Ba2Nb2O7 in No. 12, (110) facet, 18.6 Å thick film by DFT-HSE06 -> electron affinity 1.55 eV
ZrNiSi2 in No. 63, (001) facet, 3.8 Å thick film by DFT-HSE06 (remark: doubtful: it includes the strain energy of another functional's geometry) -> surface energy 1.70 J/m2
ordered PdGeSe0.5S0.5 in No. 4 by DFT-r2SCAN -> density 7.206 g/cm³, mean distance to the nearest neighbour 2.407 Å, lattice constant a 5.987 Å, lattice constant b 5.956 Å, lattice constant c 6.064 Å, β of the conventional cell 90.71 °
Mg2Si in P4/nmm by WC -> density of states within about 0.2 eV of the Fermi level 0.289 states/eV per atom
K3CdH5 in No. 140 by PBEsol+D3 -> electron effective mass 0.53 m_e
In2AlAs2Sb in Cm, (010) surface, 10.8 Å film by DFT-PBEsol -> electron affinity 4.13 eV
Ba4SO3 in P-43m by DFT-r2SCAN -> formation energy -2.52 eV/atom
Zr4AsS5 in C2/m by DFT-r2SCAN -> density 4.590 g/cm³, mean distance to the nearest neighbour 2.567 Å, lattice constant a 16.04 Å, lattice constant b 3.712 Å, lattice constant c 7.464 Å, β of the conventional cell 102.3 °
Tl2CrF6 in No. 164, (10-11) facet, 10.4 Å thick film by DFT-HSE06 -> ionization potential 8.39 eV
Sc4In3N7 in No. 44, O_{N} center (site 3 of 7), 1 of 14 replaced by MS-PBEl -> computed widest gap near the Fermi level 1.486 eV, computed gap between filled and empty levels 0.000 eV
monoclinic Cu2SiS3 in No. 9 by optB88-vdW -> computed widest gap near the Fermi level 1.260 eV, computed gap between filled and empty levels 1.260 eV [lab value: band gap = 2.56 eV (powder)]
MnCoPtNi in No. 47, Cu_{Pt} center, 1 of 8 replaced by DFT-PBEsol -> density of states within about 0.4 eV of the Fermi level 1.254 states/eV per atom, spin polarisation near the Fermi level 21.03 %, net spin moment of the cell 35.44 μB, largest spin moment on one atom 2.897 μB
A15 Mo3Sn in No. 223, Ta_{Mo} center, 1 of 24 replaced by MACE-MPA-0 (machine-learned potential) -> substitution energy -0.40 eV
TiRh2Pd in No. 123 by rev-vdW-DF2 -> density of states within about 0.4 eV of the Fermi level 0.837 states/eV per atom
Ti2TaMo6 in C2/m by DFT-PBEsol -> volume 15.6 Å³/atom
Fe3Co3Ga2 in No. 47 by N12 -> density of states within about 0.4 eV of the Fermi level 0.828 states/eV per atom, spin polarisation near the Fermi level -29.04 %, largest spin moment on one atom 2.586 μB
TiRu2Ni3Al4 in P4mm by DFT-PBEsol -> formation energy -0.66 eV/atom
CaTl2Br4 in No. 12 by HISS -> electron effective mass 0.55 m_e
ordered Hf0.4Zr0.6S0.2Se1.8 in No. 8 by PET-MAD-S 1.6+D3(BJ) (machine-learned potential) -> formation energy -1.60 eV/atom
Cr2C in No. 140 by DFT-r2SCAN -> volume 8.9 Å³/atom
PtSi4P4 in No. 1 by DFT-r2SCAN -> computed gap between filled and empty levels 0.099 eV
thortveitite-type Ca2As2O7 in No. 12, (110) facet, 16.6 Å thick film by r²SCAN-L (remark: doubtful: the cells may differ in a second way, such as a distortion that only some of them made, so their differences needn't come from the stated change) -> ionization potential 6.53 eV
ZrV2O7 in No. 205, Lu_{Zr} center, 1 of 4 replaced by DFT-PBEsol -> net spin moment of the cell 1 μB, largest spin moment on one atom 0.052 μB
Zr2Si in P-62m, (10-10) surface, 19.0 Å film by DFT-HSE06 -> density of states within about 0.2 eV of the Fermi level 0.539 states/eV per atom